Compound  Space group  Case  Functional  Result  experimental value
YSc3Ga3N7  R3m  on the lattice of YSc3In3N7  SCAN  directionally averaged hole effective mass (harmonic mean) 0.653 m_0  -
GeO2  Pa-3  -  LDA  formation energy per atom -1.85 eV atom⁻¹  GeO2 (P3121): formation enthalpy -550 kJ/mol (298 K, thermochemical tables)
CsMo2O6  Fd-3m  -  PBE  total magnetic moment per atom 0.11 μB per atom  -
La2TlCoO6  P2_1/c  -  PBE+U  largest atomic spin magnetic moment 3.040 Bohr magnetons  -
marcasite-type ruthenium diantimonide  -  -  PET-MAD-S 1.6 (machine-learned potential)  Voigt–Reuss–Hill shear modulus 83.53 GPa; modulus of elasticity (Hill average) 202.5 GPa; Hill-averaged Poisson ratio 0.212; vL (polycrystal) 5.083 km/s; aggregate shear-wave velocity VS 3.073 km/s; θD from the mean sound velocity 363.3 K  Debye temperature 359 K (single crystal, calorimetric, specific heat)
defect chalcopyrite cadmium selenogallate  -  +4.5% biaxial strain in the (001) plane  LDA  average electron effective mass 0.12 m_0  unstrained CdGa2Se4 (I-4): electron mass 0.14 m_e (single crystal, 13 K, analysis of measured exciton spectra)
K2NiF4-type Sr2MoO4  -  +6.75% shear strain between [001] and [100]  PBEsol  mean density of states in a window of roughly ±0.2 eV centred on EF 0.355 states/eV per atom; energy relative to the unstrained structure 11.96 meV/atom; shear component of the stress tensor 4.096 GPa  -
ScZrMo4  F-43m  at 10 GPa  PBEsol  cell length a 7.395 Å; mass per unit volume 8.540 g/cc; ⟨dNN⟩ 2.763 Å; mean bond length between the Sc site and its 16 nearest neighbours 3.100 Å  -
MgCdGaAl3O8  R3m  -  MACE-MPA-0 (machine-learned potential)  Voigt–Reuss–Hill shear modulus 71.54 GPa; modulus of elasticity (Hill average) 188.0 GPa; elastic modulus C11 285.1 GPa; elastic modulus C12 113.0 GPa; elastic modulus C13 98.82 GPa; elastic modulus C33 326.4 GPa  -
Li2Mg2CO  R3m  -  MACE-MPA-0+D3(BJ) (machine-learned potential)  elastic modulus C44 91.81 GPa  -
Pb3SnS4  P4/mmm  -  PBEsol0  calculated lowest direct bandgap 0.971 eV  -
HfTi2TaN4  P3m1  +1.8% shear strain between [0001] and [1-100]  PET-OMAD-S (machine-learned potential)  energy relative to the unstrained structure 1.248 meV/atom; shear component of the stress tensor 2.139 GPa  -
InBN2  P3m1  -  PBE  average electron effective mass 0.16 m_0  -
magnesium germanium nitride  P3m1  -  PBEsol  V/N 12.0 Å^3/atom  -
SnSi5  P3m1  +1.2% biaxial strain in the (0001) plane  PET-OMAD-S (machine-learned potential)  energy relative to the unstrained structure 3.141 meV/atom; mean in-plane stress σ∥ (positive = tensile) 1.843 GPa  -
Al4PAs3  Pmm2  -0.8% biaxial strain in the (001) plane  PBEsol  V/N 22.1 Å^3/atom  -